Compound	Symmetry	System	Method	Remark	Result	experiment
V$_{3}$HfO$_{8}$	Immm	-	HSE06	-	enthalpy of formation -2.79 eV/atom	-
Co$_{2}$TaMg	P4/mmm	(001) biaxial strain, ε = +0.8%	HISS	doubtful	V/N 15.5 Å³/atom	-
In2Sc2Ni	Fmmm	-	HSE06	-	calculated band gap E$_{g}$ 0.00 eV	-
Al$_{3}$InP$_{3}$Sb	P3m1	-	PBEsol	-	calculated band gap E$_{g}$ 0.35 eV	-
Y2PtAg	Amm2	-	PET-OMAD-S (machine-learned potential)	-	enthalpy of formation -0.77 eV/atom	-
NaRb$_{4}$H$_{5}$	R$\bar{3}$m	-	HSE06	-	calculated smallest valence-to-conduction band gap at the same k-point 3.944 eV; directional harmonic mean hole mass ⟨1/m$_{h}$*⟩⁻¹ 1.566 m0; Hill-averaged shear modulus G$_{H}$ 6.27 GPa; VRH-averaged elastic modulus E 16.21 GPa; C$_{11}$ 18.94 GPa; C$_{12}$ 12.45 GPa	-
Li$_{2}$ScSb	P4/mmm	-	rev-vdW-DF2	-	electronic DOS in a window of about ±0.2 eV centered on the Fermi energy 0.339 states/eV per atom; average v$_{F}$ 3.886 10⁵ m/s	-
GaSBr	C2/m	-	rVV10	doubtful	conduction-band effective mass 0.53 m0	-
CuRh$_{2}$W	Pmmm	-	PBEsol	-	electronic DOS in a window of about ±0.2 eV centered on the Fermi energy 0.525 states/eV per atom; average v$_{F}$ 5.863 10⁵ m/s; Hill-averaged shear modulus G$_{H}$ 124.2 GPa; VRH-averaged elastic modulus E 324.1 GPa; Drude plasma energy ħω_p averaged over directions 6.274 eV; orientation-averaged ρλ product 8.020 10⁻¹⁶ Ω m²	-
IrPtGe	F-43m	-	vdW-DF-cx	-	electronic DOS in a window of about ±0.2 eV centered on the Fermi energy 0.321 states/eV per atom; average v$_{F}$ 9.584 10⁵ m/s	-
VNbMnO$_{6}$	P1	lattice parameters set to CuNbVO$_{6}$ values	BEEF-vdW	-	total magnetic moment per atom 0.56 μB per atom	-
TaHfTiSe$_{6}$	P3m1	-	r²SCAN+rVV10	-	lowest q = 0 optical phonon frequency ν$_{opt}$ (minus sign if imaginary) 19.49 cm⁻¹	-
Mo$_{5}$V$_{3}$	P4/mmm	(001) biaxial strain, ε = -0.5%	SevenNet-0 (machine-learned potential)	-	lowest q = 0 optical phonon frequency ν$_{opt}$ (minus sign if imaginary) 46.59 cm⁻¹	-
In2AlGaB2As6	P1	-	r2SCAN	-	calculated band gap E$_{g}$ 0.57 eV	-
TaHfSi	P4/nmm	-	HSE06	-	V/N 17.8 Å³/atom	-
BiCaN	Pmmn	-	PBEsol	-	V/N 21.1 Å³/atom	-
ReWSSe$_{3}$	Pmn2$_{1}$	-	rVV10	-	electronic DOS in a window of about ±0.4 eV centered on the Fermi energy 0.392 states/eV per atom; Hill-averaged shear modulus G$_{H}$ 29.51 GPa; VRH-averaged elastic modulus E 73.72 GPa; isotropic Poisson ratio (VRH) 0.249	-
chalcopyrite silver aluminum telluride	-	-	LDA	-	enthalpy of formation -0.30 eV/atom	-
Ge4SSeTe2	R3m	-	PBEsol	-	V/N 23.3 Å³/atom	-
Ru$_{2}$YbSi$_{2}$	I4/mmm	-	TPSS	-	electronic DOS in a window of about ±0.4 eV centered on the Fermi energy 0.417 states/eV per atom	-
Al$_{2}$V$_{2}$NbTa	Imm2	-	r²SCAN+SOC	-	calculated band gap E$_{g}$ 0.00 eV	-
AlInPSb	Pmm2	at 1 GPa	PBEsol	-	calculated smallest valence-to-conduction band gap at the same k-point 0.308 eV	-
ScCaBa$_{2}$Sb$_{2}$	P$\bar{4}$m2	-	HISS	-	calculated band gap E$_{g}$ 0.00 eV	-
InAg$_{4}$	C2/m	-	PBEsol	-	lowest q = 0 optical phonon frequency ν$_{opt}$ (minus sign if imaginary) 87.80 cm⁻¹; electron-phonon interaction constant lambda 0.261; electronic MFP λ$_{e}$ (T = 300 K) 21.59 nm	-
Ca2WSeO8	I-4	-	revTPSS	-	conduction-band effective mass 0.96 m0	-
CoWZrSi$_{2}$	I$\bar{4}$m2	+3% biaxial (110) strain at constant perpendicular cell length	HSE06	-	lowest q = 0 optical phonon frequency ν$_{opt}$ (minus sign if imaginary) 94.04 cm⁻¹	-
Cr3Si-type V$_{3}$Ge	-	-1.2% uniaxial strain parallel to [110]	HSE06	-	calculated band gap E$_{g}$ 0.00 eV	unstrained V3Ge (Pm-3n): band gap = 0 eV (a metal, no gap)
MgLiNaTe$_{2}$	P3m1	-	PBEsol	-	lowest q = 0 optical phonon frequency ν$_{opt}$ (minus sign if imaginary) 56.77 cm⁻¹; mean clamped-ion dielectric constant 5.504; average lattice thermal conductivity at room temperature 2.071 W m-1 K-1; in-plane (⊥ c) lattice thermal conductivity at room temperature 2.456 W m-1 K-1; lattice thermal conductivity parallel to c (300 K) 1.300 W m-1 K-1; Tr(κ$_{L}$)/3 at room temperature with zero isotopic mass variance 2.096 W m-1 K-1	-
NbS2H	R3m	-	r²SCAN+rVV10	-	conduction-band effective mass 0.71 m0	-
Cu5AuGa2	I4/mmm	-	PBEsol	-	electronic DOS in a window of about ±0.4 eV centered on the Fermi energy 0.307 states/eV per atom; maximum zone-centre vibrational frequency of the computational cell 240.7 cm⁻¹	-
GaCa$_{2}$Si$_{3}$	Pmm2	-	rev-vdW-DF2	-	electronic DOS in a window of about ±0.2 eV centered on the Fermi energy 0.416 states/eV per atom	-
Ru$_{2}$LaSi$_{2}$N	I4/mmm	-	LDA	-	enthalpy of formation -1.03 eV/atom	-